Calculated properties

Q: What does DFT-LDA give for YLuTa2O8 in P2?
A: The formation enthalpy is -3.7 eV atom⁻¹.

Q: What does PBE+D3(BJ) give for WMoSe2Te2 in P3m1 (under an applied pressure of 0.5 GPa)?
A: The average volume per atom is 22 Å3/atom.

Task: estimate the r²SCAN result for Ba2TiTaO6 in P4/mmm.
Answer: formation enthalpy -3.4 eV atom⁻¹

Q: What does DFT-LDA give for LaAg in Pm-3m?
A: The average volume per atom is 25 Å3/atom.
As measured, it has a volume of 26.58 Å³/atom (diffraction).

Task: estimate the r²SCAN result for Cu2ScAlO4 in C2/m (-0.5% uniaxial strain along [010]) (remark: doubtful).
Answer: m_h* (harmonic average over directions) 5.291 m_0

Task: estimate the GGA-PBEsol result for Sr2ZrTaO6 in P4/mmm.
Answer: density of states within about 0.2 eV of the Fermi energy 0.209 states/eV per atom

Task: estimate the GGA-PBE result for Pb5STe4 in I4/mmm ((001)-plane biaxial strain: +1.5%).
Answer: CBM effective mass 0.20 m_0

Task: estimate the PET-OMat-S (machine-learned potential) result for O'3-NaMnO2 (remark: not the ground state).
Answer: isotropic shear modulus μ (Hill approximation) 62.39 GPa, polycrystalline Young's modulus (Hill) 151.5 GPa, Voigt-Reuss-Hill Poisson ratio ν_VRH 0.214, speed of sound (longitudinal, polycrystalline) 6.526 km/s, transverse wave speed c_T in a polycrystalline solid 3.937 km/s and elastic Debye temperature θ_D 576.9 K

Q: What does GGA-PBE give for GeSi3 in P2/m (+1% [100] uniaxial strain, lateral dimensions fixed) (remark: doubtful: the gap is so narrow that the bands may be inverted)?
A: The m_h* (harmonic average over directions) is 0.198 m_0.

Task: estimate the GGA-PBEsol result for Fe2CuPtB4 in Pm.
Answer: density 9.963 g/cc, mean nearest-neighbour (NN) spacing 1.963 angstrom, lattice parameter a 4.031 angstrom, b-axis length 3.049 angstrom, c 5.621 angstrom and cell angle beta (conventional cell) 93.83 degrees

Q: What does HSE06@PBE give for CsRbSnBr2Cl4 in I-4m2 (applied [100]–[001] shear of +1.5%)?
A: The calculated E_g^dir is 3.179 eV.

Q: What does HSE06@PBE give for Pb3S2Se in I4/mmm (+1.6% biaxial strain in the (001) plane)?
A: The calculated E_g^dir is 0.856 eV.